First-principles data

At the GW (G0W0@HSE06) level, MgAgGaSe3 [Cm] shows a calculated bandgap energy of 1.71 eV.
At the HSE06 level, CdSbAs [P3m1] shows a calculated bandgap energy of 0.00 eV.
At the BEEF-vdW level, Ti2Cd [I4/mmm] shows a calculated bandgap energy of 0.00 eV.
Measurements on AgGaO2 (α, delafossite, R-3m) find a band gap of 2.38 eV. At the PBEsol level, AgGaO2 [I-42d] shows a calculated bandgap energy of 0.00 eV.
According to HSE06, YAu5 [P-62m] has a calculated bandgap energy of 0.00 eV.
At the HSE06 level, W3Rh [Pm-3m] (lattice parameters set to W3Ag values) shows a calculated bandgap energy of 0.00 eV.
According to PBEsol+SOC, Co3Al2Ge [Cmmm] has a calculated bandgap energy of 0.00 eV.
At the optB88-vdW level, ordered Rb2Sr2As0.5P0.5Bi [I4mm] shows a calculated bandgap energy of 0.72 eV.
Experiment gives HZnOF (Pna21) an optical gap of 3.6 eV (298 K, direct transition assumed in Tauc analysis, UV-Vis Tauc plot). At the HSE06 level, HZnOF [Pnma] shows a calculated bandgap energy of 4.76 eV.
At the WC level, Ti3Cu4 [I4/mmm] shows a calculated bandgap energy of 0.00 eV.
At the HSE06+D3(BJ) level, dehydroxylated pyrophyllite (Al2Si4O11) [P-1] (under uniaxial strain of -0.75% in the [010] direction) shows a calculated bandgap energy of 6.18 eV.
At the HSE06 level, WPt2Ni [I4/mmm] shows a calculated bandgap energy of 0.00 eV.
At the HSE03 level, ordered AlP0.2Sb0.8 [R3m] shows a calculated bandgap energy of 0.76 eV.
According to r2SCAN, Na3SeO4F [P-43m] has a calculated bandgap energy of 4.82 eV.
At the HISS level, Cr7Ge [Pm-3] ((001) plane strained biaxially by -0.5%) shows a calculated bandgap energy of 0.00 eV.
According to LAK, Sn2Si [Imma] has a calculated bandgap energy of 0.00 eV.
At the HSE06 level, Na3Eu2BiS6 [C2/m] (remark: doubtful) shows a calculated bandgap energy of 0.94 eV.
At the BEEF-vdW level, Ga3NPAs [Cm] shows a calculated bandgap energy of 0.00 eV.
According to r2SCAN+SOC, NbRuMo4 [P3m1] has a calculated bandgap energy of 0.00 eV.
According to HSE06, CoP [I41md] has a calculated bandgap energy of 0.00 eV.
According to HISS, SmAs2O4Br [P4/mmm] has a calculated bandgap energy of 0.00 eV.
According to LDA (VWN), ordered Mg0.5Cd0.5S [R3m] has a calculated bandgap energy of 1.66 eV.
According to PBEsol, BiTeS [C2/m] (under uniaxial strain of +3.6% in the [010] direction) has a calculated bandgap energy of 0.00 eV.
As measured, SiO2 (amorphous) has a band gap of 8.9 eV (approximate). At the SOGGA level, SiO2 [Ama2] shows a calculated bandgap energy of 5.67 eV.
In the lab, Al0.75Ga0.25N (alloy, wurtzite, P63mc) shows a band gap of 5.25 eV (film, 300 K, deep-UV photoluminescence). According to GW (G0W0@PBE), GaAl3N4 [R3m] has a calculated bandgap energy of 4.07 eV.
According to HSE06, BaPdRhGe2 [I-4m2] (lattice parameters set to BaCoRhGe2 values) has a calculated bandgap energy of 0.00 eV.
At the evGW0@PBEsol level, PbTi2O5 [Pmmn] (at 6 gigapascals) shows a calculated bandgap energy of 4.13 eV.
Experiment gives unstrained Si3N4 (Fd-3m) a band gap of 4.85 eV (powder, soft X-ray emission and absorption). According to MGGAC, γ-Si3N4 [Fd-3m] (+3% (111) biaxial strain, out-of-plane dimension fixed) has a calculated bandgap energy of 3.79 eV.
When Ga2Te3 (F-43m) is measured, the band gap is 1.1 eV (298 K). According to HSE12, Ga2Te3 [Cc] has a calculated bandgap energy of 1.68 eV.
According to PBEsol+SOC, Mn5Os [Cmmm] (remark: doubtful) has a calculated bandgap energy of 0.00 eV.
At the HSE06 level, Cd2GeSe4 [I-42m] ((001) plane strained biaxially by +1.6%) shows a calculated bandgap energy of 2.27 eV.
According to optB88-vdW, Sc2InAl2GaN6 [Pm] has a calculated bandgap energy of 1.70 eV.